Calculated properties

zinc molybdate (Fd-3m); r²SCAN; ΔEf: -1.91 eV/atom [observed: ZnMoO4 (P-1): formation enthalpy -1139.7 kJ/mol]
NaBaAlH6 (F-43m); r²SCAN; volume: 13.7 Å^3/atom
silver bismuth telluride (P63mc), no spin; r2SCAN+rVV10; volume: 32.4 Å^3/atom [observed: AgBiTe2 (P-3m1): volume 29.89 Å³/atom (diffraction)]
RbAgHgO2 (C2/c), no spin; r2SCAN+rVV10; K0: 35 GPa
HgVO3 (P-1); r2SCAN+rVV10; calculated band gap: 2.06 eV
KFe2SbO5 (C2/c); r2SCAN+U; ΔEf: -1.64 eV/atom
WMo(PO4)2 (Cm); r²SCAN; calculated minimum direct band gap: 0.94 eV
Li2CoCrO4 (Imma); r2SCAN+U; magnetic moment per atom: 0.00 μB per atom